DFT results

r2SCAN+D3(BJ) gives SnTaSe4 (space group No. 10) a volume of 25 Å³ per atom. PET-OMat-S (machine-learned potential) predicts that InCuAsCl (space group No. 24) ((100) plane strained biaxially by +2%) has a volume of 26 Å³ per atom. GFN1-xTB (tight binding) gives ordered Si0.5Ge0.5 (space group No. 51) (uniaxial strain ε = +2.4% along [001]) a volume of 23 Å³ per atom. optB88-vdW gives ordered Mg0.5Zn0.5O (space group No. 115) ((001) plane strained biaxially by +2.4%) a volume of 12 Å³ per atom. PET-MAD-S 1.6 (machine-learned potential) predicts that ordered Hf0.75Ti0.25Si2 (space group No. 21) ((001) plane strained biaxially by +2%) has a volume of 16 Å³ per atom. SevenNet-l3i5 (machine-learned potential) gives MgZnTe2 (space group Cmmm) a volume of 34 Å³ per atom. GGA-PBEsol predicts that ordered Ta0.25Nb0.75N (space group No. 187) (uniaxial strain ε = -1.5% along [0001]) has a volume of 11 Å³ per atom. GGA-PBEsol gives InAlAs2 (space group R3m) (at 8 GPa) a volume of 23 Å³ per atom. r²SCAN gives WO3 (space group P4/nmm) (-1% biaxial strain in the (001) plane) a volume of 14 Å³ per atom. As measured, unstrained WO3 (P4/nmm) has a volume of 13.83 Å³/atom (diffraction). GGA-PBEsol predicts that MoNb2O6 (space group No. 136) (uniaxial strain ε = -0.75% along [001]) has a volume of 11 Å³ per atom. GGA-PBEsol predicts that Sn4Cu3Au (space group No. 12) ((001) plane strained biaxially by -1.5%) has a volume of 19 Å³ per atom. GGA-PBE gives SnSi7C8 (space group Cm) (-4.5% uniaxial strain along [001]) a volume of 11 Å³ per atom.